orthorhombic CrSBr (space group Pmmn, no. 59), +1.6% uniaxial strain along [001] by LDA → maximum atom-resolved spin moment 2.670 μB, E_strain 0.359 meV atom⁻¹, uniaxial stress σ (positive in tension) 0.337 GPa; vs lab value: CrSBr (Pmmn): ordered moment 3.09 μB (for Cr, at 1.8 K, by neutron diffraction, on a powder)
tetragonal SrSiN2 (space group P4/nmm, no. 129) by PET-MAD-S 1.6 (machine-learned potential) (remark: without LO-TO splitting) → top zone-centre optical mode 947 cm^-1
tetragonal ZrSe2 (space group P42/nmc, no. 137) by r2SCAN → E_f -1.3 eV atom⁻¹
Ga2AlSbAs2 (space group P3m1) by PET-OMat-S (machine-learned potential) → E_f -0.3 eV atom⁻¹